Simulation summary

Q: What does LDA give for ZrSe₂ (zirconium(IV) selenide) [Pca2₁] (remark: doubtful: it includes the strain energy of another functional's geometry)?
A: The heat of formation is -1.25 eV per atom.

Task: estimate the revPBE+D3(BJ) result for Al₄Sb₃As [P4̄3m] (remark: doubtful: it includes the strain energy of another functional's geometry).
Answer: heat of formation -0.08 eV per atom

Q: What does PBE+U give for Gd2Os2GaB2 [C2/c]?
A: The heat of formation is -0.47 eV per atom.

Task: estimate the MACE-MPA-0+D3(BJ) (machine-learned potential) result for SnGeSi₂O₈ [P3m1].
Answer: heat of formation -2.14 eV per atom

Q: What does r2SCAN give for Ti₂MoVSi₄ [Pmmm]?
A: The heat of formation is -0.37 eV per atom.

Measurements on Ta2O5 (phase not stated) find a formation enthalpy of -2090.9 kJ/mol (298 K).
Q: What does SevenNet-l3i5+D3(BJ) (machine-learned potential) give for Ta₂O₅ (ditantalum pentoxide) [I4/mmm]?
A: The heat of formation is -2.65 eV per atom.

Q: What does PBE+U give for RbK₂Fe₂F₇ [I4/mmm]?
A: The heat of formation is -2.84 eV per atom.

Task: estimate the PBE+D3(BJ) result for Sn3Ge3N8 [R-3m] (remark: doubtful: it includes the strain energy of another functional's geometry).
Answer: heat of formation 0.04 eV per atom

Task: estimate the r2SCAN+rVV10 result for Al2PAs [Pmn21].
Answer: heat of formation -0.66 eV per atom

Q: What does PW91 give for AlB₂Sb₂P [P3m1] (remark: doubtful: it includes the strain energy of another functional's geometry)?
A: The heat of formation is 0.25 eV per atom.

Q: What does MACE-MPA-0 (machine-learned potential) give for HfZr3S8 [C222]?
A: The heat of formation is -1.43 eV per atom.

Q: What does PBE give for Pd2V2GeSi3 [Pm]?
A: The heat of formation is -0.34 eV per atom.

Q: What does r2SCAN give for TiTaSiGe [Pmmm]?
A: The heat of formation is -0.33 eV per atom.

Task: estimate the PET-MAD-S 1.6 (machine-learned potential) result for Li₄AgInSn₂ [R3̄m].
Answer: heat of formation -0.33 eV per atom

In experiments on MgTiO3 (R-3), the formation enthalpy is -1570 kJ/mol (298 K, Kubaschewski's thermochemical tables).
Q: What does LDA give for MgTiO3 [P4mm]?
A: The heat of formation is -3.11 eV per atom.

Task: estimate the PET-OMat-S (machine-learned potential) result for Ta₂Hf₃Si [P6₃/mmc].
Answer: heat of formation 0.05 eV per atom

Task: estimate the PBE+D3(BJ) result for CuSnO₂ [P4mm].
Answer: heat of formation -0.82 eV per atom

Task: estimate the LDA result for ScB₃N₄ [Pmm2] (remark: doubtful: it includes the strain energy of another functional's geometry).
Answer: heat of formation -0.96 eV per atom

Q: What does PBE give for BaTiO₂S [Pmm2]?
A: The heat of formation is -2.50 eV per atom.

Q: What does LAK give for TaZr2TiSi8 [Amm2] (remark: doubtful: it includes the strain energy of another functional's geometry)?
A: The heat of formation is -0.41 eV per atom.

Q: What does optB88-vdW give for WTiSe₂Te₂ [P3m1]?
A: The heat of formation is -0.52 eV per atom.

Q: What does PBE give for CdZn₂O₃ [P3m1]?
A: The heat of formation is -1.25 eV per atom.

Q: What does r2SCAN give for MgCdS₂ [R3̄m]?
A: The heat of formation is -1.18 eV per atom.

Q: What does vdW-DF-C09 give for Sr₆CN₂Se [P4/mmm] (remark: doubtful: it includes the strain energy of another functional's geometry)?
A: The heat of formation is -0.70 eV per atom.